* Hf2TiS4Se2 (space group P3m1, trigonal): LDA (remark: doubtful: the gap is so narrow that the bands may be crossed or inverted) computed energy band gap 0.06 eV
* Cu2NiPbO4 (space group P2/m, monoclinic): PET-OMat-S (machine-learned potential) (remark: not the ground state) average volume per atom 13.6 A^3/atom
* Cr2FePd2 (space group Cmcm, orthorhombic): PBEsol average volume per atom 12.7 A^3/atom
* KAg2SbSe4 (space group I-42m, tetragonal), +1% biaxial strain in the (100) plane: MACE-MPA-0 (machine-learned potential) E_strain -0.377 meV/atom, average of the two in-plane principal stresses (tension taken as positive) 0.149 GPa
* AgCu2Pt (space group I-4m2): PBEsol formation energy 0.00 eV per atom
* Hf2ZrIr6Pt3 (space group C2/m, monoclinic), +1.5% biaxial strain in the (001) plane, other dimensions held: r2SCAN (remark: without LO-TO splitting) highest optical phonon frequency at Γ 205 cm-1
* As3PS6 (space group Pm, monoclinic): r2SCAN+D3(BJ) (remark: without LO-TO splitting) highest optical phonon frequency at Γ 452 cm-1
* C40 tantalum disilicide (space group P6422, hexagonal): RPA@r2SCAN (remark: doubtful: it includes the strain energy of another functional's geometry) formation energy -0.44 eV per atom; vs expt.: formation enthalpy -27.9 kcal/mol (298 K)
* Nb3SeS8 (space group C2/m, monoclinic): rVV10 average volume per atom 20.6 A^3/atom
* AgAsSnS4 (space group Imma, orthorhombic): HSE06 computed energy band gap 0.96 eV
* orthorhombic osmium diboride, at 1.5 GPa: r2SCAN longest B–neighbour distance in the first coordination sphere 1.898 Å, ΔV/V -0.463 %
* MgCd2Zn4O7 (space group Cm, monoclinic), -1% biaxial strain in the (001) plane: PBEsol (remark: without LO-TO splitting) highest optical phonon frequency at Γ 528 cm-1
* strontium metatantalate (space group P4/mmm, tetragonal): HSE06 computed energy band gap 3.56 eV; vs expt.: SrTa2O6 (orthorhombic, Pnma): band gap 4.4 eV
* stannite-type Cu2HgSnS4, +2% uniaxial strain along [110]: r2SCAN cell parameter a 5.647 Å, unit-cell edge length c 10.78 Å, theoretical density 5.556 g/cc, mean nearest-neighbour (NN) spacing 2.363 Å, d_min(Cu–first shell) 2.311 Å, longest Cu–neighbour distance in the first coordination sphere 2.319 Å; vs expt.: unstrained Cu2HgSnS4 (tetragonal, I-42m): a = 5.575 Å, density 5.66 g/cm³ (calculated from X-ray cell)
* Mn2NiAl3 (space group P4/mmm, tetragonal): PBEsol (remark: without LO-TO splitting) highest optical phonon frequency at Γ 346 cm-1
* PdNiCuAl (space group I-4m2): HSE06 computed energy band gap 0.00 eV
* Zr3S4Se2 (space group Cm, monoclinic): rVV10 computed minimum vertical band gap 0.816 eV
* PtCl2Br2 (space group P2/m, monoclinic): optB88-vdW computed minimum vertical band gap 0.723 eV
* Al3PAsSb (space group Cm, monoclinic): r2SCAN (remark: doubtful) hole effective mass (harmonic mean over directions) 0.404 m0
* Sr3Ga2As4 (space group C2/m, monoclinic), on the lattice of Sr3In2As4: PBEsol computed energy band gap 0.00 eV
* Pb2LaNbO6 (space group I4/m, tetragonal): HSE06 computed energy band gap 2.57 eV
* BaTiN2 (space group P4/nmm): LDA (remark: doubtful) hole effective mass (harmonic mean over directions) 0.714 m0
* RbNa2TeF (space group P4/mmm, tetragonal): SevenNet-0 (machine-learned potential) wavenumber of the lowest-lying optical phonon at the Brillouin zone centre (negative if imaginary) -63.09 cm-1
* cobalt metastannate (space group R-3, rhombohedral): HSE06 average volume per atom 11.4 A^3/atom
* CaZn4Te5 (space group I-4m2, tetragonal): PBEsol hole effective mass (harmonic mean over directions) 0.574 m0
* Na3SeO4H (space group P-43m): MACE-MPA-0 (machine-learned potential) wavenumber of the lowest-lying optical phonon at the Brillouin zone centre (negative if imaginary) 102.9 cm-1
* In3NP2 (space group C222, orthorhombic): TM (remark: doubtful: it includes the strain energy of another functional's geometry) formation energy -0.01 eV per atom
* cupric oxide (space group P42/mmc, tetragonal): PET-OMAD-S (machine-learned potential) G_Hill 17.06 GPa, modulus of elasticity (Hill average) 49.32 GPa, c11 198.9 GPa, c12 79.14 GPa, c13 139.6 GPa, c33 339.0 GPa; vs expt.: CuO (C2/c): shear modulus 47 GPa (polycrystal, measured elastic data extrapolated to full density), Young's modulus 125 GPa (polycrystal, measured elastic data extrapolated to full density)
* ordered NbGa0.5Al1.5 (space group R-3m, rhombohedral), at 9 GPa: HSE06 computed energy band gap 0.00 eV
* FeAu5 (space group Cmmm, orthorhombic): WC electronic DOS in a window of about ±0.2 eV centered on the Fermi energy 0.835 states/eV per atom, spin polarization near the Fermi level -65.28 %, max. atomic spin moment ms 3.177 Bohr magnetons
* ordered Cd0.375Hg0.625S0.75Se0.25 (space group P3m1, trigonal): SG4 average volume per atom 26.1 A^3/atom
* Pt3RhCu2Al6 (space group I4mm), -1% biaxial strain in the (001) plane: PET-OMat-S (machine-learned potential) average volume per atom 14.0 A^3/atom